Computed values

Q: What does r2SCAN give for the (100) surface of SrSnS2 (P21/m) (4.2 Å film)?
A: The E_surf is 0.4 J m⁻².

Q: What does HSE06 give for cobalt at the nickel position (Co_Ni) (site 1 of 2) in G-phase Al16Ni7Ti6 (1/7 substitution)?
A: The substitution energy E_sub is 0.6 eV.

Q: What does PBEsol give for a neutral uranium vacancy (V_U) in AsSbU (P4/nmm, No. 129) (calculated in a cell of 24 atoms)?
A: The electronic DOS in a window of about ±0.4 eV centered on the Fermi energy is 1.809 states/eV per atom, the spin polarization near the Fermi level is 18.14 % and the largest single-site spin moment (m_max) is 1.603 μB.

Q: What does PBEsol+D3(BJ) give for a neutral antimony vacancy (V_Sb) (site 1 of 6) in Ga7PSb6 (P1, No. 1) (vs. pure elements, 28 atoms/cell) (remark: doubtful: it includes the strain energy of another functional's geometry)?
A: The E_form is 3.0 eV.

Task: estimate the HSE06 result for the Ca-Co-In compound CaCo4In6 (I-42m, No. 121).
Answer: magnetic moment per atom 0.6 Bohr magnetons per atom

As measured, GeSe (orthorhombic (GeS-type, Pnma)) has an ionisation energy of 5.47 eV (photoemission).
Task: estimate the r2SCAN result for a GeSe(010) slab (Imm2, No. 44) (15.8 Å slab).
Answer: E_vac − E_VBM 5.3 eV

Q: What does SG4 give for the Pt-Zn-Au compound Pt2ZnAu (C2/c, No. 15)?
A: The calculated bandgap energy is 0.0 eV.

Task: estimate the HSE06 result for Sb substituting for As in ZrCuSiAs-type LaZnAsO (P4/nmm) (12.5% Sb).
Answer: length of lattice vector a 4.113 Å, unit-cell parameter c 9.192 Å, average distance from the dopant site to its 4 nearest neighbors 2.701 Å and relative change in mean atomic volume 1.603 %